Simulation summary

Pb2TeS [R-3m] / HSEsol / calculated E_gap: 0.79 eV
LiInTe2 [#156] / LAK / calculated E_gap: 0.64 eV; vs experiment: LiInTe2 (chalcopyrite, I-42d): band gap = 1.46 eV
CsHgBr3 [P63/mmc] / PBEsol+D3 / calculated E_gap: 1.63 eV; vs experiment: CsHgBr3 (trigonal noncentrosymmetric, P32): band gap = 3.0 eV (powder, UV-vis diffuse reflectance)
GaSe, two-dimensional crystal / GGA-PBEsol / calculated E_gap: 2.09 eV
Y2CO [#166], (10-10) surface plane, 4.0 Å thick film / r²SCAN / calculated E_gap: 0.00 eV
MgAu2TiGe2 [R3m], (11-20) surface, 4.3 Å film / GGA-PBE / calculated E_gap: 0.24 eV
ScAgGe, slab model of the (10-10) surface, thickness ≈ 8 Å, indices referred to the ordered cell, Au substituted for the outermost Ag / GGA-PBEsol / calculated E_gap: 0.00 eV
monoclinic ZrO2 [P21/c], (001) surface, 7.8 Å film / HSE06@PBE / calculated E_gap: 5.77 eV; vs experiment: bulk ZrO2 (monoclinic, P21/c): band gap = 5.83 eV (direct)
PtAl7 [Fmmm] / GGA-PBE / calculated E_gap: 0.00 eV
clinocervantite (SbO2), (001) surface plane, 11.8 Å thick film / GGA-PBEsol / calculated E_gap: 0.00 eV; vs experiment: bulk SbO2 (Pna21): band gap = 3.26 eV (powder, UV-vis absorption at room temperature)
Ga2TeSe [P3m1], sheet, 2 layers / r²SCAN+D3(BJ) / calculated E_gap: 1.34 eV; vs experiment: GaTe0.5Se0.5 (alloy, monoclinic, C2/m): band gap = 1.8 eV (nanostructure, photoluminescence)
AlSb / HSE06@PBE / calculated E_gap: 1.73 eV; vs experiment: band gap = 1.6 eV (sphalerite, 298 K)
HgCd2S2Se [P3m1], (11-20) surface, 4.3 Å film / HSE / calculated E_gap: 2.61 eV
TiSe [#62], (001) surface plane, 9.3 Å thick film / GGA-PBEsol / calculated E_gap: 0.00 eV
Ba3In2O6 [#139], (101) surface plane, 12.4 Å thick film / vdW-DF2 / calculated E_gap: 0.98 eV; vs experiment: bulk Ba3In2O6 (tetragonal, I4/mmm): band gap = 2.8 eV (powder)
CuGaPCl [R3m] / HSE / calculated E_gap: 2.55 eV
In2O3 [#12] / GGA-PBE / calculated E_gap: 0.74 eV; vs experiment: In2O3 (Ia-3): band gap = 2.7 eV
YScInN3 [#107] / r²SCAN / calculated E_gap: 1.07 eV
Ti3CN2 [#164], (10-10) surface plane, 5.2 Å thick film / GGA-PBEsol / calculated E_gap: 0.00 eV
CdZnS2 [R3m], (11-20) surface, 8.0 Å film / PBE0@PBE / calculated E_gap: 3.67 eV
IrCo2Pt [I-4m2], (100) surface, 7.3 Å film / GGA-PBE / calculated E_gap: 0.00 eV
BAlP2 [R3m], (11-20) surface, 7.0 Å film / revTPSS / calculated E_gap: 0.86 eV
Na2ZnHfO4 [#12], (010) surface plane, 7.8 Å thick film / HSE06@PBE / calculated E_gap: 3.23 eV
TiCo [#221], (110) surface plane, 4.1 Å thick film / GGA-PBEsol / calculated E_gap: 0.00 eV; vs experiment: bulk TiCo (Pm-3m): band gap = 0 eV (a metal, no gap)